Simulation summary

crystal & symmetry & system & expt. & functional & remark & result \\
\hline
Ge3Si & P3m1 & - & - & TPSS & doubtful: it includes the strain energy of another functional's geometry & ΔEf 0.0 eV atom⁻¹ \\
Li2SbOF5 & P31 & -1.6% biaxial strain in the (0001) plane & - & PBE & - & εzz (z normal to the (0001) plane) 0.739 % \\
RuIr & P4/mmm & - & - & MS2 & - & density of states within about 0.2 eV of the Fermi energy 0.910 states/eV per atom; mean carrier speed at the Fermi energy 6.823 10⁵ m/s \\
AgFe6Ge4 & R-3m & - & - & PBE & - & ΔEf 0.0 eV atom⁻¹ \\
paratellurite (tellurium dioxide) & - & - & volume = 14.70 Å³/atom (diffraction) & PET-MAD-S 1.6 (machine-learned potential) & - & average volume per atom 15 Å³/atom \\
Cr4InAuSe8 & F-43m & - & - & revPBE & doubtful: it includes the strain energy of another functional's geometry & ΔEf -0.5 eV atom⁻¹ \\
In2AlScN4 & P2/m & -1% biaxial strain in the (001) plane & - & PBE & without LO-TO splitting & maximum zone-center phonon frequency (no LO-TO splitting) 629 1/cm \\
CaZnO2 & P-4m2 & +1.5% biaxial strain in the (001) plane & - & PBEsol & - & lowest optical phonon frequency at Γ (imaginary shown as negative) 174.0 1/cm \\